Formula, Symmetry, expt., Theory, Remark, Result
Sr2MgZnBi4, I-4m2, -, r²SCAN+rVV10, -, EFG tensor eigenvalue V_zz for Sr 0.82 ×10²¹ V/m²; η of the EFG at Sr 0.31; Sr quadrupolar coupling constant C_Q (absolute value) 6.04 MHz; highest NQR transition frequency for Sr 0.999 MHz; EFG tensor eigenvalue V_zz for Mg -0.36 ×10²¹ V/m²; η of the EFG at Mg 0.00
CrCoIr2, Cmcm, -, r²SCAN, -, formation enthalpy -0.14 eV atom⁻¹
SrPtIrO6, P312, -, r²SCAN, -, E(VB) − E(VB−1) in the spin channel of the valence-band maximum 0.10 eV
VW2Cr, Fm-3m, -, r²SCAN, -, shortest V–W bond length 2.63 Å; shortest W–Cr bond length 2.63 Å
Na2CeSbTe4, P2/m, -, r²SCAN+rVV10, -, shortest Sb–Te bond length 3.09 Å; shortest Ce–Te bond length 3.18 Å; shortest Na–Te bond length 3.19 Å
RbCa2Cl5, Immm, -, r²SCAN+rVV10, -, shortest Ca–Cl bond length 2.68 Å; shortest Rb–Cl bond length 3.48 Å
LiAlB2O5, C2/c, -, r²SCAN, -, formation enthalpy -2.78 eV atom⁻¹
BaLa(BO3)2, C2/c, -, r²SCAN, -, bulk elastic modulus 74 GPa
Ni3InSn5, P6/mmm, -, r²SCAN, -, ε_2^inter(3 eV) 17; ε_2^inter(5 eV) 5.9
ordered Sn0.25Ge0.25Si0.5, I-42d, -, r²SCAN, -, EFG tensor eigenvalue V_zz for Si -0.12 ×10²¹ V/m²; η of the EFG at Si 0.82
TiTa4W, C2/m, -, r²SCAN, -, bulk elastic modulus 198 GPa
BiSc3Te2, I4/mmm, -, r²SCAN+rVV10, -, R(450 nm) 33 %; R(550 nm) 30 %; R(633 nm) 31 %; R(650 nm) 31 %
ε-Fe5Al8, -, -, r²SCAN, -, Fe 3d PDOS at E_F (states/eV/Fe atom) 0.65; Al 3p PDOS at E_F (states/eV/Al atom) 0.16
Sc6FeBi2, P-62m, -, r²SCAN, -, magnetic moment per atom 0.09 Bohr magnetons per atom
Ta2Co3Ni3, Pmmm, -, r²SCAN, "metallic, and in good metals electrons carry most of the heat", B/G 1.98; v_l 5.79 km s⁻¹; shear wave velocity 3.18 km s⁻¹; average speed of sound 3.55 km s⁻¹; T_Debye 463 K; minimum lattice thermal conductivity κ_min 1.3 W/m·K
C8H12O2S, P21, "volume 9.14 Å³/atom (150 K, diffraction)", r²SCAN+rVV10, -, volume 8.7 Å3/atom